DFT results

formula  symmetry  method  remark  result  expt.
periclase (MgO)  -  RPBE  -  lattice constant a 4.299 Å  a = 4.21 Å (face-centered cubic, single crystal)
Cs2AgBiBr6  Fm-3m  revPBE+D3  -  lattice constant a 11.363 Å  a = 11.27 Å (cubic double perovskite, single crystal, single-crystal X-ray diffraction)
ZnCr2Se4  Fd-3m  r²SCAN  -  lattice constant a 10.536 Å  a = 10.443 Å (cubic)
Ba2ZrS4  I4/mmm  r2SCAN+D3  -  lattice constant a 4.958 Å; lattice constant c 15.750 Å  a = 4.854, c = 15.911 Å (single crystal, 100 K, single-crystal X-ray diffraction)
K₂ZnSn₂Se₆  P4/ncc  PBEsol  -  lattice constant a 8.157 Å; lattice constant c 19.461 Å  a = 8.151, c = 19.57 Å (293 K, diffraction)
K₃YF₆  P2₁/c  revPBE  -  lattice constant a 6.540 Å; lattice constant b 6.761 Å; lattice constant c 11.419 Å; cell angle β 124.47 degrees  a = 6.338, b = 6.543 Å (single crystal, single-crystal X-ray diffraction, on the paper's own axes)
Ruddlesden-Popper Ba₃Zr₂S₇  P4₂/mnm  revTPSS  -  lattice constant a 7.116 Å; lattice constant c 25.392 Å  a = 7.056, c = 25.371 Å (153 K, diffraction)
Er2CdS4  Fd-3m  rVV10  -  lattice constant a 11.242 Å  a = 11.198 Å (spinel)
orthorhombic perovskite ScAlO₃  -  revTPSS  -  lattice constant a 5.246 Å; lattice constant b 7.225 Å; lattice constant c 4.941 Å  a = 5.231, b = 7.2, c = 4.936 Å (293 K, diffraction, on the paper's own axes)
Tl3AsSe3  R3m  RPBE  it relaxed far from the starting structure  lattice constant a 10.716 Å; lattice constant c 8.684 Å  a = 9.87, c = 7.094 Å (single crystal)
MgCu2-type GdAl₂  -  rVV10  -  lattice constant a 7.901 Å  a = 7.9 Å (Cu2Mg type)
half-Heusler YPtSb  -  BLYP  -  lattice constant a 6.739 Å  a = 6.532 Å (powder)
CsInCl₃  I4/m  revTPSS  -  lattice constant a 17.183 Å; lattice constant c 11.115 Å  -
NbAu2  P6/mmm  vdW-DF3-opt2  -  lattice constant a 4.655 Å; lattice constant c 2.746 Å  a = 4.63, c = 2.73 Å (diffraction)
post-perovskite CaIrO₃  -  optB86b-vdW  -  lattice constant a 3.185 Å; lattice constant b 9.737 Å; lattice constant c 7.294 Å  a = 3.147, b = 9.859 Å (post-perovskite, Cmcm setting, diffraction, on the paper's own axes)
CrB-type YSi  -  r²SCAN  -  lattice constant a 4.287 Å; lattice constant b 10.561 Å; lattice constant c 3.840 Å  a = 4.25, c = 3.83 Å (on the paper's own axes)